Benchmark for TmIn3 (Pm-3m)

Volume: calculated: PBE0 24.09 Å³/atom; PBEsol 23.28 Å³/atom; revTPSS 23.1 Å³/atom; revPBE+D3 23.39 Å³/atom; r²SCAN0 23.73 Å³/atom; AM05 23.29 Å³/atom; SCAN+rVV10 23.67 Å³/atom; HSE06+D3 22.7 Å³/atom; HSE06 24.21 Å³/atom; r²SCAN+rVV10 23.49 Å³/atom; LDA 22.37 Å³/atom; PET-OMat (a learned potential that was trained on PBE), at its own relaxed structure and not DFT's 24.82 Å³/atom; PBE 24.71 Å³/atom; rev-vdW-DF2 24.02 Å³/atom | experiment: 23.72 Å³/atom (diffraction); 22.10 Å³/atom (diffraction); 23.53 Å³/atom (diffraction)
Lattice constant a: calculated: vdW-DF3-opt2 4.571 Å; HSE06+D3 4.495 Å; PBEsol 4.554 Å; AM05 4.533 Å; HSE06 4.592 Å; HSEsol 4.533 Å; rev-vdW-DF2 4.58 Å; r2SCAN 4.574 Å; LDA 4.473 Å; PBE0 4.584 Å; PBE 4.623 Å; r²SCANh 4.569 Å; PBE+D3 4.554 Å; r²SCAN0 4.562 Å | experiment: 4.455 Å (diffraction); 4.561 Å (ordered Cu3Au type)
Band gap: calculated: HSE06 0.00 eV; PBEsol+SOC 0.00 eV; r2SCAN 0.00 eV; PBEsol+U 0.00 eV; PBEsol 0.00 eV; SCAN+rVV10 0.00 eV; HISS 0.00 eV; MS0 0.00 eV; rMS-RPBEl 0.00 eV; LDA+U+SOC 0.00 eV; LDA 0.00 eV | experiment: 0 eV (metallic, no gap)